DFT results

AlLiRb2F6 in P-3m1 by PET-MAD-S 1.6 (machine-learned potential) -> heat of formation -3.5 eV atom⁻¹
W2ReV3P6 in P-31m by r²SCAN+SOC -> V/N 14 A^3/atom
ScAgGa in P-6m2 by MACE-MPA-0 (machine-learned potential) -> elastic modulus C44 32.65 GPa, Poisson's ratio (Hill) 0.275, polycrystalline longitudinal elastic wave velocity vl 4.534 km/s, aggregate shear-wave velocity VS 2.526 km/s, elastic Debye temperature θD 314.9 K
Ba2CoZnO2Se2 in P3m1, on the lattice of Sr2CoZnO2Se2 by HSE06 -> softest optical mode frequency at q = 0 (negative if unstable) 61.72 cm⁻¹
β-Si3N4 in P63/m by r²SCAN -> softest optical mode frequency at q = 0 (negative if unstable) 185.2 cm⁻¹, lattice thermal conductivity (κxx + κyy + κzz)/3 at 300 K 197.3 W/m·K, lattice thermal conductivity perpendicular to the c axis at 300 K 136.6 W/m·K, lattice contribution to the c-axis thermal conductivity at 300 K 318.7 W/m·K, lattice thermal conductivity (κxx + κyy + κzz)/3 at 300 K with one isotope per element 207.7 W/m·K [experimental value: thermal conductivity 30 W/(m K) (ceramic, hot-pressed with sintering aids), thermal conductivity 69 W/(m K) (in the basal plane, 300 K), thermal conductivity 180 W/(m K) (β, along c, individual grain in sintered ceramic, thermoreflectance microscopy)]
NaTlCdS2 in C2/m by GGA-PBEsol -> V/N 25 A^3/atom
ZrAgGe2 in P4/nmm by HSE06 (remark: doubtful) -> density of electronic states g(E) within roughly 0.2 eV on either side of the Fermi level 0.301 states/eV per atom
BiLiOSe in P4/nmm, -2.25% biaxial strain in the (001) plane by MS1 -> V/N 17 A^3/atom
Mg2CaAs2 in P-3m1 by GGA-PBEsol -> elastic modulus C33 88.24 GPa, elastic modulus C44 42.12 GPa, Poisson's ratio (Hill) 0.212, polycrystalline longitudinal elastic wave velocity vl 5.494 km/s, aggregate shear-wave velocity VS 3.321 km/s, elastic Debye temperature θD 384.6 K
GaAuTi in F-43m by GGA-PBEsol -> bulk elastic modulus 132 GPa
TaLuO4 in P2/c, +2.4% uniaxial strain along [010] by PET-MAD-S 1.6 (machine-learned potential) -> V/N 12 A^3/atom [experimental value: unstrained TaLuO4 (P2/c): volume 11.92 Å³/atom (diffraction)]
GaInAsP in P-4m2, +0.75% uniaxial strain along [001] by GFN1-xTB (tight binding) -> V/N 25 A^3/atom
LaY2C3O9F3 in Amm2 by r²SCAN-L (remark: doubtful) -> direction-averaged hole mass mh (harmonic mean) 2.506 m0
Pt2TiS5Se in P3m1 by r²SCAN+D3(BJ) -> softest optical mode frequency at q = 0 (negative if unstable) 28.30 cm⁻¹
NaKSe in P4/nmm by vdW-DF-cx -> calculated lowest direct bandgap 1.732 eV
RhMoZrHf in P4mm by mBEEF -> heat of formation -0.5 eV atom⁻¹